Simulation summary

According to LDA+SOC, Co4GaAl2Sn [Pmmm] has a net spin moment of 0.16 μ_B/atom. At the r2SCAN level, CdZnOS [P4/nmm] shows a cell volume per atom of 16.5 Å³/atom. At the r2SCAN level, Ti₂WIn [P4/mmm] (uniaxially strained by +3% along [110]) shows a cell volume per atom of 17.6 Å³/atom. At the HSE06 level, HfPtPdAu [I4̄m2] shows a Debye temperature (elastic) of 292.6 K. At the AM05 level, Sn₂GeSiO₈ [C2/m] shows a theoretical minimum direct band gap of 1.611 eV. According to r2SCAN, BaScAu₂ [P4/mmm] has a basal-plane resistivity due to electron-phonon scattering at 300 K of 41.34 μΩ-cm, a ρ_ph(300 K) along c of 47.75 μΩ-cm, a dimensionless electron–phonon coupling λ_el-ph of 0.667 and an electron MFP at 300 K of 3.188 nm. At the HSE06+BSE level, H₂AsPZrO₆ [P3m1] shows an E_b (lowest direct exciton) of 1.099 eV, a photon energy of the first optically allowed exciton resonance of 5.366 eV and a RI at 589 nm (incl. excitons) of 1.849. At the PBEsol level, Nb₃Pd₂ [I4/mmm] (ε_biax = +3% in the (001) plane) shows a theoretical energy gap of 0.00 eV. At the r2SCAN level, Cs2KMoBrF5 [I4mm] (-3% biaxial strain in the (001) plane) shows a cell volume per atom of 23.7 Å³/atom. At the PET-OMAD-S (machine-learned potential) level, BaCaMg₄Sb₂Bi₂ [Cm] shows a Debye temperature (elastic) of 221.9 K. At the PBEsol level, VInF₃ [Pm3̄m] (ε_biax = -1% in the (111) plane) shows a cell volume per atom of 14.1 Å³/atom. According to r²SCAN+rVV10, RuTeF [P3m1] has an electronic density of states near the Fermi level (within about 0.2 eV) of 0.641 states/eV per atom, an average electron speed at the Fermi level of 1.942 10⁵ m/s, a spin polarization near the Fermi level of -100 % and a maximum local spin moment of 0.955 μ_B. According to PBEsol, RhAu [P4/mmm] has a cell volume per atom of 15.2 Å³/atom. At the rev-vdW-DF2 level, GaS [R3̄m] shows a cell volume per atom of 21.9 Å³/atom. In the lab, GaS (P63/mmc) shows a volume of 21.57 Å³/atom (diffraction). At the PBEsol level, Au₂AgNiIn₂ [C2] shows a ⟨d⟩ from the Ni site to its 12 NNs of 2.925 Å. At the PBEsol level, MgCdSeTe [I2₁2₁2₁] shows a m_e* of 0.13 m_e.